PBE predicts that InGaAlAs3 (P3m1, trigonal) has a bulk modulus B_0 of 55 GPa.

PET-OMat-S (machine-learned potential) gives Ti2Ta2Si3Ge (Pmm2, orthorhombic) a bulk modulus B_0 of 142 GPa.

SevenNet-0 (machine-learned potential) gives Sr2TiNbO6 (P4/mmm, tetragonal) a bulk modulus B_0 of 163 GPa.

PET-OMat-S+D3(BJ) (machine-learned potential) predicts that WMoSi4 (P2) has a bulk modulus B_0 of 226 GPa.

SCAN predicts that zinc-blende HgSe (F-43m) has a bulk modulus B_0 of 51 GPa. In experiments on HgSe (F-43m), the bulk modulus is 51.7 GPa (zincblende).

SevenNet-l3i5 (machine-learned potential) gives RuCo7 (Amm2, orthorhombic) a bulk modulus B_0 of 137 GPa.

PBE predicts that fcc palladium has a bulk modulus B_0 of 171 GPa. When Pd (Fm-3m) is measured, the bulk modulus is 190 GPa (powder, X-ray diffraction in a diamond anvil cell to 80 GPa).

SevenNet-0 (machine-learned potential) predicts that ordered Sn0.25Si0.75O2 (C2, monoclinic) has a bulk modulus B_0 of 12 GPa.

PET-MAD-S 1.6 (machine-learned potential) gives zinc silicon nitride (P3m1, trigonal) a bulk modulus B_0 of 184 GPa.

MACE-MPA-0 (machine-learned potential) gives CoFe2Ni (P4/mmm, tetragonal) a bulk modulus B_0 of 156 GPa.

r2SCAN+rVV10 predicts that α-SnO (P4/nmm) has a bulk modulus B_0 of 46 GPa. Experiment gives it a bulk modulus of 35 GPa (powder, energy-dispersive X-ray diffraction under pressure).

MACE-MPA-0 (machine-learned potential) gives TlGaOSe (Pmm2, orthorhombic) a bulk modulus B_0 of 45 GPa.

PBE predicts that BAlAsSb (R3m, rhombohedral) has a bulk modulus B_0 of 75 GPa.

PBEsol gives body-centered cubic niobium metal a bulk modulus B_0 of 181 GPa. Experimentally, it has a bulk modulus of 170.3 GPa (bcc, polycrystal, 298 K).

PET-MAD-S 1.6+D3(BJ) (machine-learned potential) gives wurtzite GaSb (P63mc) a bulk modulus B_0 of 52 GPa. As measured, GaSb (zincblende, F-43m) has a bulk modulus of 57 GPa.

PBE gives TiMoCr2 (Fm-3m, cubic) a bulk modulus B_0 of 209 GPa.

SevenNet-0 (machine-learned potential) gives InGa2AlS6 (R3, rhombohedral) a bulk modulus B_0 of 74 GPa.

SevenNet-l3i5 (machine-learned potential) predicts that GeTi2O6 (C2, monoclinic) has a bulk modulus B_0 of 15 GPa.

MACE-MPA-0 (machine-learned potential) gives PtCo3SiGe3 (Pm, monoclinic) a bulk modulus B_0 of 160 GPa.

PBEsol predicts that Li2Ag (P6/mmm, hexagonal) has a bulk modulus B_0 of 37 GPa.

MACE-MPA-0 (machine-learned potential) predicts that AlTaRuCo5 (Pmm2, orthorhombic) has a bulk modulus B_0 of 199 GPa.

LDA gives CaZnO2 (P3m1) a bulk modulus B_0 of 109 GPa.

PET-MAD-S 1.6 (machine-learned potential) gives Sc2O3 (R-3c) a bulk modulus B_0 of 181 GPa. In the lab, Sc2O3 (Ia-3) shows a bulk modulus of 189 GPa (powder, equation of state).

r²SCAN gives NbSi (Cmmm, orthorhombic) a bulk modulus B_0 of 172 GPa.